{"compound": "Sn2CN4", "space_group": "Aea2, #41", "system": "ε_[001] = +2.4%, uniaxial", "method": "GGA-PBEsol", "static dielectric constant": 11.9}
{"compound": "Pd3Zn", "space_group": "Pm-3m", "system": "-0.75% biaxial strain in the (001) plane", "method": "r²SCAN", "density [g/cm3]": 11.03, "average nearest-neighbour interatomic distance [angstrom]": 2.717, "minimum first-shell distance around Zn [angstrom]": 2.717, "longest Zn bond length in the first coordination shell [angstrom]": 2.745, "relative change in the (001) interplanar spacing [%]": 1.247}
{"compound": "Ti2Si", "space_group": "P4/nmm, #129", "method": "LDA", "average volume per atom [A^3/atom]": 14.9}
{"compound": "Mg2SeI2", "space_group": "P-3m1, #164", "method": "TM", "effective mass of electrons [m0]": 0.38}
{"compound": "AlNbO4 (aluminium niobate)", "space_group": "I-4m2, #119", "method": "GGA-PBEsol", "stiffness matrix element C13 [GPa]": 129.7, "stiffness matrix element C33 [GPa]": 221.0, "stiffness matrix element C44 [GPa]": 51.39, "isotropic Poisson ratio (VRH)": 0.340, "longitudinal wave velocity of the polycrystalline aggregate [km s⁻¹]": 7.836, "isotropic aggregate VS [km s⁻¹]": 3.862}
{"compound": "HfMgB4", "space_group": "P6/mmm", "system": "1 + 1 superlattice", "method": "r²SCAN", "density of states within about 0.4 eV of the Fermi energy [states/eV per atom]": 0.126, "ħω_p (directional average) [eV]": 4.871, "unscreened plasma energy in the basal plane [eV]": 4.574, "ωp ∥ c [eV]": 5.417, "direction-averaged resistivity scaling figure of merit (ρ0λ) [10⁻¹⁶ Ω m²]": 18.82, "ab-plane ρ × λ [10⁻¹⁶ Ω m²]": 21.20}
{"compound": "MgYPdAg", "space_group": "F-43m, #216", "method": "sX-LDA", "density of states within about 0.2 eV of the Fermi energy [states/eV per atom]": 0.592, "avg. Fermi velocity vF [10⁵ m/s]": 6.564}
{"compound": "TiTaNb2Mo4", "space_group": "R-3m, #166", "method": "r²SCAN", "computed energy band gap [eV]": 0.00}
{"compound": "KNbO3 (potassium niobium oxide)", "space_group": "R-3, #148", "method": "GGA-PBEsol", "formation enthalpy [eV per atom]": -2.58, "lab value": "KNbO3 (orthorhombic perovskite, Amm2): formation enthalpy = -2.769 eV/atom (powder, 298 K, oxide melt solution calorimetry with thermochemical cycle)"}
{"compound": "Cs3RbAg2Bi2", "space_group": "Pm, #6", "method": "HSE", "remark": "without LO-TO splitting", "ω_max(Γ) [1/cm]": 159}
{"compound": "Ba3Sr5Si16", "space_group": "Pm", "method": "vdW-DF3-opt1", "computed energy band gap [eV]": 0.71}
{"compound": "Co2RhAl3", "space_group": "Cmmm, #65", "method": "BLYP", "average volume per atom [A^3/atom]": 12.7}
{"compound": "LiIrS2", "space_group": "R-3m, #166", "method": "WC", "average volume per atom [A^3/atom]": 15.8}
{"compound": "Sr3Ti2PbO9", "space_group": "P-3m1, #164", "method": "r²SCAN", "average volume per atom [A^3/atom]": 12.9}
{"compound": "MgHg2Zn3S6", "space_group": "P3m1, #156", "method": "r²SCAN+D4", "computed energy band gap [eV]": 1.26}
{"compound": "CsLiPtF6", "space_group": "P312, #149", "method": "SCAN", "remark": "doubtful", "reciprocal of the direction-averaged inverse hole effective mass [m0]": 7.154}
{"compound": "ZrTiNi2Ge4", "space_group": "P4mm, #99", "method": "MACE-MPA-0 (machine-learned potential)", "GH [GPa]": 66.97, "Young's modulus (Voigt–Reuss–Hill average) [GPa]": 168.9, "stiffness matrix element C11 [GPa]": 202.2, "stiffness matrix element C12 [GPa]": 89.41, "stiffness matrix element C13 [GPa]": 90.95, "stiffness matrix element C33 [GPa]": 136.1}
{"compound": "Sc3PdGa5", "space_group": "P-62m, #189", "method": "LDA", "computed energy band gap [eV]": 0.00}
{"compound": "PbAg2Se2", "space_group": "I4/mmm, #139", "method": "GGA-PBEsol", "bulk modulus K [GPa]": 68}
{"compound": "Cd2Mg2SSe3", "space_group": "P3m1, #156", "method": "r²SCAN", "reciprocal of the direction-averaged inverse hole effective mass [m0]": 0.472}
{"compound": "TaVWRu", "space_group": "P4mm, #99", "method": "r²SCAN", "remark": "without LO-TO splitting", "ω_max(Γ) [1/cm]": 308}
{"compound": "LaIr2Al2B", "space_group": "P4/mmm, #123", "method": "r²SCAN", "average volume per atom [A^3/atom]": 16.8}
{"compound": "MnZrF6 (manganese hexafluorozirconate)", "space_group": "Fm-3m, #225", "system": "keeping the MnTiF6 lattice", "method": "GGA-PBEsol", "min. optical phonon freq. at Γ (imag. as negative) [1/cm]": -127.1}
{"compound": "Zn4SeSPo2", "space_group": "I-4", "system": "+1% uniaxial strain along [110]", "method": "HSE", "c lattice constant [angstrom]": 11.76, "density [g/cm3]": 6.223, "average nearest-neighbour interatomic distance [angstrom]": 2.484, "minimum first-shell distance around Zn [angstrom]": 2.384, "longest Zn bond length in the first coordination shell [angstrom]": 2.748}
{"compound": "K2ThI2Br4", "space_group": "C2/m, #12", "method": "rVV10", "average volume per atom [A^3/atom]": 42.0}
{"compound": "ordered GaTe0.125Se0.875", "space_group": "P3m1, #156", "method": "r²SCAN+D3(BJ)", "remark": "without LO-TO splitting", "ω_max(Γ) [1/cm]": 307}
{"compound": "HfRuNiZn", "space_group": "Pmmm, #47", "method": "r²SCAN", "computed energy band gap [eV]": 0.00}
{"compound": "Ba2Ga4Te3Se5", "space_group": "Pm", "method": "HISS", "computed energy band gap [eV]": 2.42}
{"compound": "TaMo4", "space_group": "I4/mmm, #139", "method": "r²SCAN", "density of states within about 0.2 eV of the Fermi energy [states/eV per atom]": 0.396, "ħω_p (directional average) [eV]": 6.614, "unscreened plasma energy in the basal plane [eV]": 6.756, "ωp ∥ c [eV]": 6.322, "direction-averaged resistivity scaling figure of merit (ρ0λ) [10⁻¹⁶ Ω m²]": 9.973, "ab-plane ρ × λ [10⁻¹⁶ Ω m²]": 9.668}
{"compound": "HfTiZn", "space_group": "P4/nmm, #129", "method": "vdW-DF-cx", "density of states within about 0.2 eV of the Fermi energy [states/eV per atom]": 0.975}
{"compound": "IrZn6", "space_group": "Fm-3m, #225", "method": "TM", "average volume per atom [A^3/atom]": 14.8}
{"compound": "312 MAX phase Ti3C2Ge", "method": "HSE", "density of states within about 0.4 eV of the Fermi energy [states/eV per atom]": 0.256}